Calculated properties

| crystal | space group | system | theory | remark | atomic volume [Å³/atom] | observed |
|---|---|---|---|---|---|---|
| NbNiSi | Imma | - | HISS | - | 12.8 | - |
| Cd4HgSe5 | R3m | at 2 GPa | Stillinger-Weber (force field) | - | 26.8 | - |
| Nb5V | C2/m | - | HSE06 hybrid DFT | - | 17.1 | - |
| Ag3Al | R-3m | - | r2SCAN meta-GGA | - | 16.8 | - |
| ZrSi | Cmcm | - | r2SCAN meta-GGA | - | 20.8 | volume = 17.49 Å³/atom (diffraction) |
| ZrGeO4 | Cmmm | +1.5% biaxial strain in the (001) plane | rigid-ion Morse (force field) | - | 11.3 | unstrained ZrGeO4 (I41/a): volume = 10.41 Å³/atom (diffraction) |
| Hf5Ag | P4/mmm | - | GGA-PBEsol | - | 20.7 | - |
| Be3ZnCd2S4Se2 | P1 | - | r2SCAN meta-GGA | - | 19.2 | - |
| MoPd3 | Pmmn | - | SevenNet-0 (machine-learned potential) | - | 15.3 | - |
| ZnTlAlSe3Te | P1 | - | B3LYP | - | 29.8 | - |
| Li2AuGa | F-43m | - | CHGNet 0.3.0 (machine-learned potential) | - | 15.2 | volume = 14.81 Å³/atom (diffraction) |
| InAl5As4Bi2 | P3m1 | - | GGA-PBEsol | - | 26.4 | - |
| Mg2TiGa | P4/mmm | - | r2SCAN meta-GGA | - | 17.8 | - |
| MgHgTe2 | P3m1 | at 4 GPa | WC | - | 31.2 | - |
| CsRbK2ZnAs2 | R3m | - | MACE-MPA-0 (machine-learned potential) | - | 41.7 | - |
| MgGeS2 | R-3m | - | PET-OMat-S (machine-learned potential) | - | 19.2 | - |
| MnFe5 | P2/m | - | GGA-PBEsol | - | 10.8 | - |
| InSe | C2/m | +1.5% biaxial strain in the (100) plane | rVV10 | doubtful: it relaxed to a cell whose proportions differ from the given one's by over 8% | 28.6 | - |
| Be3MgS3Se | P3m1 | - | r²SCAN+SOC | - | 17.1 | - |
| ScZrPd4Ga2 | P-6m2 | - | MACE-MPA-0 (machine-learned potential) | - | 17.6 | - |
| Ta4TiC2N3 | P3m1 | - | GGA-PBEsol | - | 10.7 | - |
| TiCoSi | P4/nmm | at 15 GPa | SevenNet-l3i5 (machine-learned potential) | - | 12.3 | - |
| ScCuSnS3 | P2_1/m | - | HSE06 hybrid DFT | - | 20.0 | - |
| ScAg2GaS4 | I-4 | - | MS-B86bl | - | 23.4 | - |
| Sr2FeNbO6 | Fm-3m | - | HSE06 hybrid DFT | not the ground state; doubtful: two programs disagree under PBEsol | 12.5 | - |
| Sr2AuP | R3m | - | WC | - | 30.0 | - |
| BeZnS2 | I-42d | - | r2SCAN meta-GGA | - | 16.8 | - |
| SiSn | P63mc | +1% biaxial strain in the (0001) plane | MS-PBEl | - | 28.0 | - |
| BeMg2ZnSeTe3 | Amm2 | - | GGA-PBEsol | - | 27.3 | - |
| α-Ti | - | - | WC | - | 16.8 | volume = 17.64 Å³/atom (diffraction) |
| hexagonal Pd2Ge | - | +3% biaxial strain in the (0001) plane | r²SCAN+SOC | - | 15.1 | - |
| RbCd2BO3BrCl | R3 | - | SevenNet-l3i5 (machine-learned potential) | - | 28.0 | - |